Q: What does GGA-PBEsol give for rhombohedral GeSi3 (R3m)?
A: The lowest zone-center optical phonon frequency (negative if imaginary) is 88.79 cm-1.

Q: What does MACE-MPA-0 (machine-learned potential) give for tetragonal Li2MnCoP2 (P-4m2) ((001)-plane biaxial strain: +1%)?
A: The lowest zone-center optical phonon frequency (negative if imaginary) is 176.1 cm-1.

Q: What does MACE-MPA-0 (machine-learned potential) give for monoclinic InAlO3 (Cm)?
A: The lowest zone-center optical phonon frequency (negative if imaginary) is 75.21 cm-1.

Task: estimate the r2SCAN meta-GGA result for tetragonal SrAl4 (I4/mmm) ((100)-plane biaxial strain: -0.8%).
Answer: lowest zone-center optical phonon frequency (negative if imaginary) 59.32 cm-1

Q: What does MACE-MPA-0 (machine-learned potential) give for tetragonal LaLuTi2O6 (P4/mmm)?
A: The lowest zone-center optical phonon frequency (negative if imaginary) is -229.6 cm-1.

Q: What does GGA-PBE give for HfPtS2Se2 (Imm2)?
A: The lowest zone-center optical phonon frequency (negative if imaginary) is 32.69 cm-1.

Task: estimate the r²SCAN+D3(BJ) result for trigonal Zn2SSe (P3m1) (at a pressure of 3 GPa).
Answer: lowest zone-center optical phonon frequency (negative if imaginary) 44.44 cm-1

Q: What does MACE-MPA-0 (machine-learned potential) give for HfZrGe2O8 (P-4m2)?
A: The lowest zone-center optical phonon frequency (negative if imaginary) is 60.64 cm-1.

Q: What does GGA-PBEsol give for L12 Co3Pt (at a pressure of 15 GPa)?
A: The lowest zone-center optical phonon frequency (negative if imaginary) is 142.7 cm-1.

Q: What does GGA-PBEsol give for tetragonal GaScN2 (P-4m2)?
A: The lowest zone-center optical phonon frequency (negative if imaginary) is 193.7 cm-1 and the ε∞ (isotropic average) is 6.582.

Task: estimate the GFN1-xTB (tight binding) result for orthorhombic PbGe7 (Pmm2).
Answer: lowest zone-center optical phonon frequency (negative if imaginary) 32.42 cm-1

Q: What does MACE-MPA-0 (machine-learned potential) give for orthorhombic NbTaSi (Ima2)?
A: The lowest zone-center optical phonon frequency (negative if imaginary) is 88.88 cm-1.

Task: estimate the optB88-vdW result for alpha-SnO (P4/nmm) (+1.5% biaxial (001) strain at constant perpendicular cell length).
Answer: lowest zone-center optical phonon frequency (negative if imaginary) 91.55 cm-1

Task: estimate the DFT-LDA result for Si2CGe (I-42d) (+2% biaxial strain in the (001) plane, other dimensions held).
Answer: lowest zone-center optical phonon frequency (negative if imaginary) 156.4 cm-1

Q: What does GGA-PBEsol give for monoclinic GeSiO4 (P2) (-1.5% strain along [001], no Poisson relaxation)?
A: The lowest zone-center optical phonon frequency (negative if imaginary) is 63.00 cm-1, the ε∞ (isotropic average) is 2.840 and the orientationally averaged refractive index in the long-wavelength limit is 1.685.

Task: estimate the GGA-PBE result for tetragonal TiWAl6 (P4/mmm) ((001)-plane biaxial strain: -0.8%).
Answer: lowest zone-center optical phonon frequency (negative if imaginary) 129.9 cm-1

Q: What does DFT-LDA give for Ca4P2O (I4/mmm) (+1.5% biaxial strain in the (110) plane)?
A: The lowest zone-center optical phonon frequency (negative if imaginary) is 94.56 cm-1.

Task: estimate the GGA-PBE result for tetragonal Ta2Si (I4/mcm) ((100)-plane biaxial strain: +2%).
Answer: lowest zone-center optical phonon frequency (negative if imaginary) 93.00 cm-1

Task: estimate the GGA-PBE result for tetragonal Zn2STe (P-4m2) (-2.25% biaxial (110) strain at constant perpendicular cell length).
Answer: lowest zone-center optical phonon frequency (negative if imaginary) 66.63 cm-1

Q: What does r2SCAN meta-GGA give for half-Heusler TiPtGe (F-43m) ((111)-plane biaxial strain: +0.5%)?
A: The lowest zone-center optical phonon frequency (negative if imaginary) is 193.6 cm-1.

Q: What does EAM (force field) give for monoclinic CoNi2Cu3 (Cm)?
A: The lowest zone-center optical phonon frequency (negative if imaginary) is 108.6 cm-1.

Q: What does GGA-PBEsol give for 2H-SiC (P63mc) ((10-10)-plane biaxial strain: -1.5%)?
A: The lowest zone-center optical phonon frequency (negative if imaginary) is 250.3 cm-1, the ε∞ (isotropic average) is 7.090 and the orientationally averaged refractive index in the long-wavelength limit is 2.663.
In the lab, unstrained SiC (2H, P63mc) shows a refractive index of 2.6686 (at 500 nm). In the lab, unstrained SiC (P63mc) shows an electronic permittivity of 6.84 (along c, long-wavelength limit of Cauchy fit to measured indices).

Q: What does GGA-PBE give for tetragonal CdZnTe2 (P-4m2)?
A: The lowest zone-center optical phonon frequency (negative if imaginary) is 46.20 cm-1.

Q: What does DFT-LDA give for fluorite-type Al2Cu (-3% biaxial (001) strain at constant perpendicular cell length)?
A: The lowest zone-center optical phonon frequency (negative if imaginary) is 299.9 cm-1.